{"compound": "CsPbI2Br", "space_group": "P4/mmm", "method": "LDA", "average volume per atom [Å^3/atom]": 43.9, "measured": "CsPbI2Br (P21/m): volume 48.16 Å³/atom (295 K, diffraction)"}